Simulation summary

Tl2CuNiCl6 in P-3m1 / TM (remark: doubtful: it includes the strain energy of another functional's geometry) / formation enthalpy: -0.86 eV/atom
VCrNi12In2 in I4/mmm / r²SCAN / formation enthalpy: -0.09 eV/atom
carbon diselenide in Cmce / optB88-vdW / formation enthalpy: 0.68 eV/atom
Cs2Sc2As2O in I4/mmm / rev-vdW-DF2 / formation enthalpy: -1.58 eV/atom
Ir4Ni3Ga in I4/mmm / LDA (remark: doubtful: it includes the strain energy of another functional's geometry) / formation enthalpy: -0.02 eV/atom
V8N in P4_2/mnm / optB88-vdW (remark: doubtful: it includes the strain energy of another functional's geometry) / formation enthalpy: -0.37 eV/atom
Ga2Al2NSb3 in P3m1 / vdW-DF3-opt1 (remark: doubtful: it includes the strain energy of another functional's geometry) / formation enthalpy: -0.01 eV/atom
V5Pd7 in C2/m / BEEF-vdW (remark: doubtful: it includes the strain energy of another functional's geometry) / formation enthalpy: -0.13 eV/atom
SnTiS3Te in P3m1 / RPA@r²SCAN / formation enthalpy: -0.81 eV/atom
Cr3Zn in Cmmm / HSE06 / formation enthalpy: 0.92 eV/atom
CeRuBiO in P4/nmm / MACE-MPA-0 (machine-learned potential) / formation enthalpy: -1.50 eV/atom
In2GaAs3 in Immm / MS-PBEl (remark: doubtful: it includes the strain energy of another functional's geometry) / formation enthalpy: -0.01 eV/atom
Ba6MgLi in I4/mmm / PBEsol / formation enthalpy: 0.01 eV/atom
W6CoMn2Ni3 in P4mm / r²SCAN (remark: doubtful: it includes the strain energy of another functional's geometry) / formation enthalpy: 0.20 eV/atom
La3Ag2NiGa2Sn in Imm2 / PBEsol / formation enthalpy: -0.51 eV/atom
ScBiS3 in R3c / SCAN+rVV10 (remark: doubtful: it includes the strain energy of another functional's geometry) / formation enthalpy: -1.27 eV/atom
Sr3SnTe4 in Pmm2 / HSE06 / formation enthalpy: -1.51 eV/atom
ScPt2Zn in Fm-3m / PBEsol / formation enthalpy: -0.90 eV/atom
SrBa2YTe4 in P2/m / BEEF-vdW / formation enthalpy: -1.66 eV/atom
Ga2GeTe4 in I-4m2 / PBEsol / formation enthalpy: -0.07 eV/atom
Pd2Te in P6_3/mmc / PET-MAD-S 1.6 (machine-learned potential) / formation enthalpy: -0.23 eV/atom
LaSb in F-43m / HSE06 (remark: doubtful: it includes the strain energy of another functional's geometry) / formation enthalpy: -0.95 eV/atom [lab value: LaSb (Fm-3m): formation enthalpy -261.1 kJ/mol (300 K, direct-reaction isoperibol calorimetry)]
SrPtH4 in Immm / r²SCAN / formation enthalpy: -0.62 eV/atom
CdPd5Zn2 in P4/mmm / MACE-MPA-0 (machine-learned potential) / formation enthalpy: -0.41 eV/atom
NbRh2 in Fd-3m / PBEsol / formation enthalpy: -0.18 eV/atom
V3NbFe2 in P4/mmm / SevenNet-0 (machine-learned potential) (remark: doubtful: it relaxed to a cell whose proportions differ from the given one's by over 8%) / formation enthalpy: -0.11 eV/atom
Ta2Ag in Fmmm / RPA@r²SCAN (remark: doubtful: it includes the strain energy of another functional's geometry) / formation enthalpy: 0.16 eV/atom
Nb4LiAlC2 in P-6m2 / BLYP (remark: doubtful: it includes the strain energy of another functional's geometry) / formation enthalpy: -0.37 eV/atom
delta-Ni2Al3 / PBEsol / formation enthalpy: -0.63 eV/atom [lab value: formation enthalpy -282.6 kJ/mol (δ)]
Ti3CoPt2Si3 in P3m1 / PBEsol / formation enthalpy: -0.49 eV/atom
Cu3ZnTe4 in P-43m / SevenNet-l3i5 (machine-learned potential) / formation enthalpy: -0.10 eV/atom
Fr4CuBr3 in Cmmm / PET-MAD-S 1.6+D3(BJ) (machine-learned potential) (remark: doubtful: it relaxed to a cell whose proportions differ from the given one's by over 8%) / formation enthalpy: -1.36 eV/atom